compound; space group; case; functional; remark; highest zone-center phonon frequency [cm⁻¹]; expt.
GeSbO2I; No. 107; -; SevenNet-0 (machine-learned potential); without LO-TO splitting; 425; -
Ga2AsSb; No. 115; +1.5% biaxial strain in the (001) plane; r²SCAN; without LO-TO splitting; 247; -
antiperovskite Co4N; -; -; SevenNet-l3i5 (machine-learned potential); without LO-TO splitting; 459; -
LaLiSTe; No. 166; -0.75% biaxial strain in the (10-10) plane; PBEsol; without LO-TO splitting; 311; -
Au2AgIn; No. 123; -; PET-MAD-S 1.6 (machine-learned potential); without LO-TO splitting; 148; -
ZnHfN2; No. 122; -; r²SCAN; without LO-TO splitting; 753; -
ScNaSe2; No. 160; on the lattice of ScAgSe2; PBEsol; without LO-TO splitting; 325; -
NaScMnCl6; P312; -; r²SCAN; without LO-TO splitting; 307; -
NbAs2; No. 12; +1.5% biaxial strain in the (001) plane; PET-OMat-S+D3(BJ) (machine-learned potential); without LO-TO splitting; 266; unstrained NbAs2 (monoclinic, C2/m): highest zone-centre phonon = 300 cm⁻¹ (single crystal, 10 K, polarized Raman scattering)
PbHgSeTe; No. 187; -; rVV10; without LO-TO splitting; 145; -
Ta3In; P4/mmm; -1.2% biaxial strain in the (100) plane; HISS+SOC; without LO-TO splitting; 195; -
Hf2BC; No. 38; -; HSE06; without LO-TO splitting; 567; -
CuSiO3; Pmma; -1% biaxial strain in the (001) plane; rVV10; "not the ground state; without LO-TO splitting"; 1018; -
Mg2HgZn3S6; P3m1; -; r²SCAN; without LO-TO splitting; 399; -
Cd2Mg2SSe3; No. 156; -; PBEsol; without LO-TO splitting; 351; -
Cl3F; No. 36; at 2 GPa; PBEsol+D3; without LO-TO splitting; 488; -
KMgSb; No. 129; -; PBEsol; without LO-TO splitting; 266; -
In3AlP2As2; No. 156; -4.5% uniaxial strain along [1-100], other dimensions held; r²SCAN; without LO-TO splitting; 397; -
tetradymite-type Bi2Te2Se; -; -1.5% uniaxial strain along [1-100]; rVV10; without LO-TO splitting; 143; unstrained Bi2Te2Se (R-3m): highest zone-centre phonon = 154.7 cm⁻¹ (4 K, Raman scattering)
MgTaRh2; No. 225; -; PBEsol; without LO-TO splitting; 317; -
GeZr3C3Sn; No. 38; on the lattice of GeTa3C3Sn; PET-MAD-S 1.6 (machine-learned potential); without LO-TO splitting; 651; -
In2AlSbAs2; No. 8; -; PBEsol; without LO-TO splitting; 337; -
CsPdO6Br; No. 149; -; PBEsol; without LO-TO splitting; 647; -
In3AlAs3Sb; No. 25; at 1.5 GPa; HSE06; without LO-TO splitting; 349; -
ZrHf2Mo; P4/mmm; -; HSE06; without LO-TO splitting; 168; -
Be2Zn3CdSe2Te4; C2; +2% uniaxial strain along [100]; r²SCAN; without LO-TO splitting; 453; -
CaGa2SiN4; I-42m; at 6 GPa; r²SCAN; without LO-TO splitting; 874; -
shcherbinaite (V2O5); -; -; HSE06; "doubtful: it relaxed to a cell whose proportions differ from the given one's by over 8%; without LO-TO splitting"; 1138; highest zone-centre phonon = 996 cm⁻¹ (layered V2O5 (PDF 41-1426), powder, operando Raman spectroscopy)
LiZnAs; No. 166; -; rVV10; without LO-TO splitting; 327; -
Al7As2Sb5; No. 160; -1% uniaxial strain along [11-20]; PBEsol; without LO-TO splitting; 360; -
TiRuRh2; No. 123; -; MACE-MPA-0 (machine-learned potential); without LO-TO splitting; 192; -
2H-WS2; No. 194; +2.25% shear strain between [11-20] and [0001]; rVV10; without LO-TO splitting; 418; WS2 (P63/mmc): highest zone-centre phonon = 438 cm⁻¹ (at 300 K, by infrared reflectance, on a pressed pellet)